First-principles data

crystal  symmetry  system  experimental value  theory  remark  result
Ta1 Zn8  I4/mmm, No. 139  -  -  r²SCAN  -  a-axis length 8.205 Å; lattice parameter c 3.853 Å; crystallographic density Dx 9.014 g cm⁻³; average nearest-neighbor distance ⟨dNN⟩ 2.654 Å; shortest interatomic distance 2.617 Å
As3 Ga5 P1 Sb1  Cm, No. 8  -  -  HSE  -  average volume per atom 23.5 Å³ per atom
ordered Mg0.5Hg0.5S  Pna21, No. 33  -  -  SevenNet-0 (machine-learned potential)  -  average volume per atom 25.1 Å³ per atom
Al1 B1 P2  Pmn21, No. 31  (100)-oriented surface, 15.5 Å film  -  r2SCAN+D3(BJ)  -  surface energy γ 0.73 J m-2
L12 CrPt3  -  (311)-oriented surface, 3.5 Å film  -  GGA-PBEsol  -  DOS near EF (about ±0.2 eV) 1.232 states/eV per atom; electron spin polarization in an energy window around EF 40.70 %
MgPb4Se5  C2/m  (100) surface, 12.2 Å film  -  HISS+SOC  doubtful: it includes the strain energy of another functional's geometry  surface energy γ 0.27 J m-2
Be2 Cd1 Se3  Fdd2, No. 43  -  -  GGA-PBEsol  -  electron band mass 0.19 m0
Ba2 H1 I1 O1  -  thin film exposing the (100) face, about 12 Å thick (on the ordered crystal's own axes), with Sr for the outermost Ba  -  GGA-PBEsol  -  E_vac − E_CBM 1.63 eV
As8 Ga6 In3 Te1  Cm, No. 8  close pair  -  r²SCAN  doubtful  pair interaction energy (negative = attractive) 0.313 eV
B1 Cu1 S2  I-42d, No. 122  point defect Ni_Cu, 1 in 8  undoped B1 Cu1 S2 (I-42d): band gap 3.61 eV (powder, UV-Vis diffuse reflectance)  HSE  -  calculated largest spacing between adjacent energy levels near the Fermi level 2.447 eV; calculated energy separation between the highest filled and lowest empty states 2.447 eV; net magnetic moment of the simulation cell (spin only) 1 μB; maximum site-projected spin moment 0.865 μB
CaMg5P4  P-3m1  neutral P vacancy (next to 3 Ca and 4 Mg), 40-atom cell, from the pure elements  -  DFT-LDA  doubtful  ΔEf 3.63 eV
Mn3Fe3Pt2Ni4  P2/m  -  -  GGA-PBEsol  -  a-axis length 7.578 Å; b-axis length 2.620 Å; lattice parameter c 7.678 Å
As2 In3 P1  Pm, No. 6  -  -  MACE-MPA-0 (machine-learned potential)  -  compression modulus 58 GPa
IrPt7  Fm-3m  neutral Ir-on-Pt antisite (next to 2 Ir and 10 Pt), 32-atom cell, Pt-rich  -  OFR2  doubtful: it includes the strain energy of another functional's geometry  ΔEf -0.23 eV
Ca2Pd6Sb  C2/m  (110) surface, 9.7 Å film  -  r2SCAN+D3(BJ)+SOC  -  DOS near EF (about ±0.2 eV) 0.461 states/eV per atom
Ag2 Mo3 O16 Te3  C2, No. 5  point defect V_O^0 (site 4 of 8), 24-atom cell, from the pure elements  -  GGA-PBEsol  -  ΔEf 2.37 eV
CaAg2  Imma  -  -  HSE  -  DOS near EF (about ±0.4 eV) 0.350 states/eV per atom
Cu1 Nb2  P4/nmm, No. 129  (100)-oriented surface, 8.1 Å film  -  HSE  -  calculated band gap 0.00 eV
Al1 As5 Ga2 In2  I-4m2, No. 119  (100)-oriented surface, 8.2 Å film  -  vdW-DF3-opt1  -  E_vac − E_CBM 4.19 eV
Cu1 Nb1 Pt1  P-6m2, No. 187  (11-20)-oriented surface, 8.6 Å film  -  DFT-LDA  doubtful: it includes the strain energy of another functional's geometry  surface energy γ 2.90 J m-2
Pd1 Sc2 Si2  P4/mbm, No. 127  (100)-oriented surface, 6.3 Å film  -  r2SCAN+D3(BJ)  -  DOS near EF (about ±0.2 eV) 0.684 states/eV per atom
Cu1 O4 S1  P21/m, No. 11  two-dimensional crystal, 2 layers  -  HSE06+D3(BJ)  not the ground state; doubtful  hole effective mass (harmonic mean over directions) 2.259 m0
B9 Pb1 Ru8  R3m, No. 160  far pair  -  HSE  -  DOS near EF (about ±0.4 eV) 0.218 states/eV per atom
VMnFeGa  F-43m  (110) surface, 8.0 Å film  -  GGA-PBEsol  doubtful  net magnetization 0.50 μ_B/atom